According to optB88-vdW, Hf$_{2}$NbSnS$_{8}$ in P2/m (-2% uniaxial deformation along [001]) has a mean density of states in a window of roughly ±0.4 eV centred on E$_{F}$ of 0.282 states/eV per atom.

At the GGA-PBEsol level, high tridymite (silica) (applied [1$\bar{1}$00]–[0001] shear of +1.2%) shows a strain energy of 0.346 meV/atom and a shear stress component of 0.527 GPa.

According to GGA-PBEsol, NiGe (nickel germanide) in P2$_{1}$3 (-1% uniaxial deformation along [111]) has a strain energy of 0.571 meV/atom and a tension-positive uniaxial stress of -1.316 GPa.

At the r²SCAN level, CrMoP8 in C2 shows a mean density of states in a window of roughly ±0.2 eV centred on E$_{F}$ of 0.095 states/eV per atom.

At the MS2 level, LiVIrAl in F-43m shows a V/N of 13.1 A^3/atom.

According to r2SCAN+SOC, ZrRhGa in P-62m has a calculated band gap of 0.00 eV.

At the revPBE0 level, C$_{2}$H$_{6}$Cl$_{5}$TaTe in Cmc2$_{1}$ (applied [010]–[001] shear of +1.8%) shows a calculated smallest direct gap of 3.571 eV.

At the DD-r2SCANH level, CsI$_{3}$ (cesium triiodide) in R$\bar{3}$m shows a calculated smallest direct gap of 4.535 eV. As measured, CsI3 (Pnma) has a band gap of 1.79 eV (single crystal).

According to TASK, an atomically thin sheet of WReSeS$_{3}$ (uniaxial strain ε$_{xx}$ = +1%, x ∥ shortest lattice vector) (remark: doubtful) has a workfunction of 3.96 eV.

At the r2SCAN+rVV10 level, MoTlOCl$_{4}$ in C2 (+1% uniaxial deformation along [001]) shows a first-shell O bond distance (max.) of 1.696 Å and a mean lateral strain ε$_{lat}$ of -0.337 %.

At the GGA-PBEsol level, β-cesium tin bromide (+1.5% isotropic strain within the (001) plane) shows a calculated smallest direct gap of 0.520 eV.

At the rMS-RPBEl level, VB$_{2}$ (vanadium diboride) in R$\bar{3}$m (fixed CrB$_{2}$ cell) shows a mean density of states in a window of roughly ±0.2 eV centred on E$_{F}$ of 0.163 states/eV per atom.